DFT results

Compound & Symmetry & Case & Theory & Remark & Result & observed \\
\hline
(310)-oriented Pb$_4$CaTe$_5$ surface & I4/m & - & r2SCAN+rVV10 & - & surface energy 0.3 J/m² & - \\
γ-ferric oxyhydroxide & Cmc2$_1$ & - & r2SCAN+U+rVV10 & - & ρ 4.01 g/cm^3; energy relative to competing phases 31 meV per atom & density 3.96 g/cm³ (lepidocrocite, γ, calculated from X-ray cell) \\
PtIrP$_3$S & P2$_1$ & temperature: 300 & r2SCAN & - & c-axis phonon thermal conductivity κ$_{ph}$ at T = 300 K (Boltzmann transport equation, r²SCAN meta-GGA) 47.10 W/(m K) & - \\
TaC & P63/mmc & - & r2SCAN+rVV10, for the best-conducting or the mean polarisation & above a zero of ε1 at 2.85 eV that is too damped to count & lowest plasmon excitation energy (polarization-averaged or polarized along the best-conducting direction) 23.82 eV & - \\
CaTa₃ON₅ & Cmcm, #63 & - & HSE06, of the electrons alone, at long wavelengths & - & birefringence δ 0.570; optical refractive index 2.822 & - \\
FeW$_2$Ta$_2$B$_4$ & C2/m & - & r2SCAN, with independent particles & - & film k at 193 nm 2.31; refractive index n of the film at 193 nm 2.21; thickness needed to block 193 nm light to OD 3 45 nm & - \\
Mo$_2$NbTi$_3$C$_6$ & C2/m & - & r2SCAN & - & shear modulus μ 204 GPa; elastic modulus 499 GPa & - \\
BaCa2Ge3O9 & P-1 & - & r2SCAN & - & ΔH$_f$ -2.5 eV/atom & - \\
Ag$_2$MgSc & Fm$\bar{3}$m & - & r2SCAN & - & volume per atom 19 Å3/atom & - \\
MgV$_2$O$_{10}$P$_2$ & P2$_1$/c & - & r2SCAN+U & - & theoretical energy gap 1.7 eV & - \\
Sn$_2$As$_5$ & P$\bar{1}$ & - & r2SCAN & without scattering by electrons; metallic, and in good metals electrons carry most of the heat; the lattice part leaves out scattering by electrons, so may be too high & r2SCAN phonon thermal conductivity in the a direction at 300 K from Boltzmann transport theory 1.50 W/(m K); lattice contribution to the thermal conductivity along b at 300 K (Boltzmann transport, r2SCAN meta-GGA) 3.12 W/(m K); c-axis phonon thermal conductivity κ$_{ph}$ at T = 300 K (Boltzmann transport equation, r²SCAN meta-GGA) 3.09 W/(m K); κ$_L$ (avg., isotopically pure, 300 K, r2SCAN-BTE) 2.67 W/(m K); LTC in the direction of easiest heat flow at 300 K from the phonon Boltzmann equation at the r2SCAN level 3.67 W/(m K) & - \\
Fe8NiRh3 & P4/mmm & - & r2SCAN & - & net magnetic moment μ 2.3 μB/atom & - \\
Ti$_2$ScNaO$_6$ & R3 & - & PBE0 & - & theoretical minimum direct band gap 6.04 eV; ρ 3.26 g/cm^3; energy relative to competing phases 57 meV per atom & - \\
As2S3 & C2 & - & r2SCAN+rVV10 & - & volume per atom 24 Å3/atom & As2S3 (P21/c): volume 23.14 Å³/atom (diffraction) \\
Ca$_4$FeAl$_5$Si$_6$O$_{26}$H$_2$ & Pm & - & r2SCAN+U & - & ΔH$_f$ -3.1 eV/atom & - \\
Tm2PdSi3 & P6/mmm & - & r2SCAN & - & ρ 7.83 g/cm^3; energy relative to competing phases -55 meV per atom; N(E$_F$) 0.33 per eV per atom & - \\
ZnCdO$_2$ & P3m1 & - & HSE06 & - & theoretical energy gap 1.2 eV & - \\
Fe$_2$SrSi$_2$ & I4/mmm & - & r2SCAN & - & ρ 4.77 g/cm^3; energy relative to competing phases 108 meV per atom; atomization energy per atom 4.35 eV/atom; N(E$_F$) 0.34 per eV per atom & - \\
Hf$_2$RbCs$_3$O$_6$ & Ama2 & - & r2SCAN & - & volume per atom 21 Å3/atom & - \\
cristobalite-type phosphorus oxynitride & I2$_1$2$_1$2$_1$ & temperature: 300 & Boltzmann equation in r2SCAN & - & Tr(κ$_L$)/3 at 300 K from DFT (r2SCAN) and the Boltzmann transport equation 56.28 W/(m K); lowest directional κ$_L$ at 300 K (r2SCAN) 51.7 W/(m K); κ$_L$ anisotropy (max/min) at 300 K from the r²SCAN phonon BTE 1.22; mean ratio of phonon line width to phonon frequency at 300 K (DFT-BTE, r2SCAN) 0.60 %; ratio of coherence conductivity κ$_c$ to total lattice thermal conductivity κ$_L$ at 300 K (BTE with the r2SCAN functional) 0.00 % & - \\
GaSiAs & P2$_1$2$_1$2$_1$ & - & r2SCANh & - & ε(0) 19 & - \\
lanthanum tantalate & P2$_1$/c & - & r2SCAN & - & bulk elastic modulus 146 GPa & - \\
SnAuLa & F$\bar{4}$3m & - & r2SCAN & - & net magnetic moment μ 0.0 μB/atom & - \\
Gd$_3$Si$_3$B & Imm2 & - & r2SCAN & - & net magnetic moment μ 0.0 μB/atom & - \\
Fe3Pt & Immm & (015) surface & r2SCAN & - & surface energy 2.3 J/m² & - \\
(010)-oriented Ga$_2$K$_3$N$_3$ surface & Cmcm & - & r2SCAN & - & surface energy 0.1 J/m² & - \\
(111)-oriented Sn$_2$Au$_2$MgLu surface & P$\bar{4}$m2 & - & r2SCAN & - & surface energy 1.2 J/m² & - \\
BaFeSi4O10 & P4/ncc & - & r2SCAN+U & the magnetic order is undecided & largest atomic magnetic moment 3.45 μB; magnetization 0.20 T; E(lowest non-FM order) − E(FM) 0.0 meV per magnetic atom & - \\
Re$_3$W$_6$Ti & R$\bar{3}$m & - & r2SCAN & - & avg. imaginary dielectric constant from band-to-band transitions (800–2500 nm) 79.6; average 700–1350 nm optical absorption per particle volume for a small spherical nanoparticle in water 4.0 μm² per μm³; average 400–700 nm optical absorption per particle volume for a small spherical nanoparticle in water 10.3 μm² per μm³ & - \\
Sc3Mg7N2 & P63/mmc & - & r2SCAN & - & shear modulus μ 47 GPa; elastic modulus 113 GPa & - \\
(010)-oriented Al$_3$GaN$_4$ surface & Pmn2$_1$ & - & r2SCAN & - & E$_{vac}$ − E$_{VBM}$ 5.9 eV & - \\
InMo$_2$Ti$_2$ & I4/mmm & - & r2SCAN with the coupling to phonons & - & r2SCAN Sommerfeld coefficient 11.47 mJ/(mol K²) & - \\